First-principles data

We ran PBEsol+U+V on orthorhombic LaFeO3 (element: Fe) and found that its mean U by linear response is 6.18 eV, its mean V to the ligands by linear response is 0.93 eV and its d share of the valence-band top by PBEsol+U+V is 12 %.
We ran DFT (r2SCAN) on GdAu2 (space group P6222) and found that its largest atomic moment is 7.14 μB, its magnetisation is 1.32 T, its size of the spin polarisation at Fermi level is 2 % and its lead of parallel spins over the best other order is 17 meV per magnetic atom.
We ran DFT (r2SCAN) on NaGdPd2F8 (space group I422) and found that its calculated least direct gap is 1.41 eV.
We ran DFT (PBE) on AgTa2F12 (space group P-1) and found that its calculated band gap is 0.8 eV.
When TlTaWO6 (space group Ima2) is calculated with r2SCAN, an upper bound, the depth of the polar well is 19.4 meV per atom and the barrier to reversing the polarisation is 19.4 meV per atom.
We ran DFT (r2SCAN) on ReSiB (space group I4mm) and found that its density is 11.40 g/cm³, its energy above competing phases is 302 meV/atom, its cohesive energy is 6.25 eV/atom and its states at Fermi level is 0.07 per eV per atom.
When NaAuS (space group Fddd) is calculated with hybrid DFT (HSE06), the calculated least direct gap is 2.88 eV.
When SrPd3Al2 (space group P6/mmm) is calculated with DFT (r2SCAN), the energy of formation is -0.9 eV per atom.
When SbI3Cl8 (space group P-1) is calculated with r2SCAN+rVV10, the volume is 31 Å³ per atom. In the lab, it shows a volume of 31.29 Å³/atom (diffraction).
When CsMgH3 (space group R-3m) is calculated with hybrid DFT (HSE06), the calculated least direct gap is 4.26 eV.
We ran DFT (PBE) on ReGa2Sn (space group P42/mnm) and found that its density is 9.06 g/cm³, its energy above competing phases is 91 meV/atom and its cohesive energy is 4.04 eV/atom.
We ran DFT (r2SCAN) on Rb2Fe5O8 (space group C2) and found that its density is 3.87 g/cm³ and its cohesive energy is 4.74 eV/atom.
We ran r2SCAN+U on Co3RuO6 (space group R3) and found that its volume is 10 Å³ per atom.
We ran DD-r2SCANH with spin-orbit coupling on Na3BiSnO5 (space group C2/m) and found that its excess of the least direct gap over the band gap by DD-r2SCANH is 0.20 eV.
We ran DFT (r2SCAN) on Fe2VAl (space group Fm-3m) and found that its calculated band gap is 0.2 eV.
When Ni3Te2 (space group P21/m) is calculated with DFT (PBE), the energy of formation is -0.2 eV per atom.